r2SCAN meta-GGA run on NiSi (001) (Pmmn, #59), t_film = 18.7 Å (remark: doubtful: it includes the strain energy of another functional's geometry) finished: γ_surf = 2.05 J/m^2
DFT (PBEsol) run on ordered AlAs₀.₅P₀.₅ (Pmc2₁, #26) finished: formation energy from the elements = -0.50 eV per atom
WC run on Ga₂AlN₂P (Cm, #8) (remark: doubtful: it includes the strain energy of another functional's geometry) finished: formation energy from the elements = -0.61 eV per atom
DFT-LDA run on ordered Ge₀.₇₅Si₀.₂₅ (R3m, #160), neutral Si vacancy, supercell of 28 atoms, under germanium-rich conditions (remark: doubtful: it includes the strain energy of another functional's geometry) finished: formation energy = 2.98 eV
DFT (PBE) run on MnBi₂Se₂Te₂, Ge dopant on a Bi site in a sheet, 1 of 8 replaced (remark: doubtful) finished: electron work function = 5.08 eV
HSE06@PBE run on LaYNb₂O₈ (C2, #5) finished: theoretical largest gap near EF = 5.542 eV, theoretical electronic gap between occupied and empty levels = 5.542 eV
SCAN run on Fe (111) (Fm3̄m, #225), t_film = 13.8 Å (remark: doubtful) finished: electron work function = 5.29 eV; vs expt.: Fe (bcc, Im-3m): work function = 4.81 eV (single crystal, (111) face, photoemission)
DFT (PBEsol) run on Pb3SeTe2 (P-3m1), (10-10) surface, 11.6 Å film finished: ionization potential (IP) = 4.55 eV
DFT (PBEsol) run on SiSe2 (P3121) finished: average ε∞ = 8.330, polarization-averaged long-wavelength refractive index = 2.886
PBE+D3(BJ) run on 1T-VTe2 (P-3m1), sheet, 1 layer finished: energy of cleavage = 0.63 J/m^2
HSEsol run on HfGeO₄ (Cmmm, #65), neutral antisite Ge on the Hf sublattice, 24-atom supercell, -0.8% in-plane biaxial strain, (010)-oriented in the ordered crystal's frame finished: theoretical largest gap near EF = 3.448 eV, theoretical electronic gap between occupied and empty levels = 3.448 eV
vdW-DF-cx run on VCoB₂ (100) (I4̄m2, #119), t_film = 7.4 Å finished: density of states N(E) averaged over approximately EF ± 0.2 eV = 0.716 states/eV per atom
DFT (PBE) run on m-ZrO₂ finished: unit-cell parameter a = 5.185 Å, b-axis length = 5.239 Å, c lattice constant = 5.373 Å, density ρ = 5.688 g/cc, average nearest-neighbor distance = 2.093 Å, interaxial angle β in the conventional cell = 99.65 degrees; vs expt.: a = 5.147, b = 5.204, c = 5.313 Å (X-ray powder diffraction, on the paper's own axes), density = 5.69 g/cm³ (baddeleyite, specific gravity of pigment)
DFT (PBE) run on CoFe (Cmmm), (010) surface, 16.2 Å film finished: average nearest-neighbor distance = 2.440 Å, slab thickness d between the centres of the outermost atoms = 14.31 Å, shortest interatomic distance = 2.387 Å
DFT (PBE) run on cinnabar-phase CdTe, As dopant on a Te site, 1 of 12 replaced (remark: doubtful) finished: energy of substitution = 1.18 eV
DFT (PBEsol) run on LiHf₂Rh₄In (R3̄m, #166) finished: unit-cell parameter a = 4.438 Å, c lattice constant = 21.80 Å
TPSS run on monoclinic NaOH, neutral Na vacancy, supercell of 24 atoms finished: M_tot per cell = 1 μ_B, highest spin moment of any atom = 0.152 μ_B
DFT (PBEsol) run on V2CN (P4/mmm) finished: density of states N(E) averaged over approximately EF ± 0.2 eV = 0.668 states/eV per atom, mean Fermi speed = 4.550 10⁵ m/s
DFT-LDA run on ordered Ga₀.₈Al₀.₂P (112̄0) (R3m, #160), t_film = 7.6 Å finished: average nearest-neighbor distance = 2.314 Å, slab thickness d between the centres of the outermost atoms = 6.210 Å, shortest interatomic distance = 2.300 Å
r2SCAN meta-GGA run on RuIr₃O₈ (Cmmm, #65) finished: density of states N(E) averaged over approximately EF ± 0.4 eV = 0.459 states/eV per atom
PET-MAD-S 1.6+D3(BJ) (machine-learned potential) run on Al4As3Sb (R3m) finished: formation energy from the elements = -0.47 eV per atom
DFT (PBEsol) run on PdAg₃ (112̄0) (P6̄m2, #187), t_film = 4.2 Å finished: theoretical band gap = 0.00 eV
r2SCAN meta-GGA run on CuGaW₂O₈ (P2, #3), N dopant on an O site (site 3 of 4), N doping level: 12.5% finished: unit-cell parameter a = 4.615 Å, b-axis length = 5.830 Å, c lattice constant = 4.876 Å, doped-site bond distance d_avg, averaged over the 3 nearest neighbours = 1.905 Å, ΔV_atom/V_atom = 1.944 %
MACE-MPA-0 (machine-learned potential) run on CuAg₇O₄ (R3̄m, #166), neutral Ag vacancy (site 3 of 3), vs. pure elements, 24 atoms/cell finished: formation energy = 0.26 eV